DFT results

- BaSrZrPbO$_6$ in F-43m: HSE06@PBE calculated electronic band gap 4.20 eV
- rock-salt silver monochloride, (001) surface, 8.4 Å film: HSE06@PBE calculated electronic band gap 2.64 eV [experimental value: bulk AgCl (Fm-3m): band gap = 3.0 eV]